compound & space group & case & method & remark & result & expt. \\
\hline
Mo4AlC3 & P63/mmc & - & DFT-r2SCAN & - & formation energy -0.04 eV per atom & - \\
SnSSe & - & 2D sheet & DFT-HSE06 & - & E_vac − E_CBM 5.22 eV & - \\
ordered In0.75Ga0.25N & Pm, No. 6 & - & HSEsol & - & calculated bandgap energy 0.99 eV & - \\
LiNbO3 & C2/m, No. 12 & -0.8% uniaxial strain along [100] & DFT-PBEsol & - & maximum first-shell Li–neighbour separation r_max 2.060 Å; mean transverse strain ε_trans 0.164 % & - \\
Ca2H3PO6 & P-62m, No. 189 & - & DFT-r2SCAN & - & crystal density 2.793 g cm⁻³; ⟨dNN⟩ 1.397 Å; cell length a 6.498 Å; lattice parameter c 3.416 Å; ⟨dNN⟩ (P site, 3-fold coordination) 1.475 Å & - \\
wurtzite CdO & P6_3mc, No. 186 & +3% biaxial strain in the (11-20) plane & DFT-PBE & without LO-TO splitting & highest-frequency Γ mode without LO–TO splitting 427 cm-1 & unstrained CdO (rocksalt, Fm-3m): highest zone-centre phonon 262 cm⁻¹ (infrared measurements) \\
Ca2ZrTiO6 & Pmm2, No. 25 & - & DFT-PBE & - & formation energy -3.16 eV per atom & - \\
La2RhZn & P4/mmm, No. 123 & - & DFT-PBE & - & crystal density 7.425 g cm⁻³; ⟨dNN⟩ 3.154 Å; cell length a 3.700 Å; lattice parameter c 7.288 Å; ⟨dNN⟩ (Rh site, 8-fold coordination) 3.118 Å & - \\
Fe2Co3Pt7Ni2 & P4mm & - & DFT-PBEsol & - & volume per atom 13.0 Å³/atom & - \\
Te2Se7 & P1, No. 1 & - & DFT-PBEsol & - & formation energy -0.01 eV per atom & - \\
Lu2CH2 & I-4m2, No. 119 & - & DFT-HSE06 & - & calculated bandgap energy 1.18 eV & - \\
Hf2ZrSSe5 & P3m1 & -0.8% biaxial strain in the (0001) plane & MACE-MPA-0+D3(BJ) (machine-learned potential) & - & volume per atom 23.5 Å³/atom & - \\